First-principles data

monoclinic caesium tin chloride(011) slab, Cl termination above Sn, Cl and Sn, from the bulk band edges
functional: DFT-HSE06
IP: 6.45 eV
lab value: CsSnCl3 (Pm-3m): ionisation energy = 6.44 eV (film, UPS aligned with DFT DOS)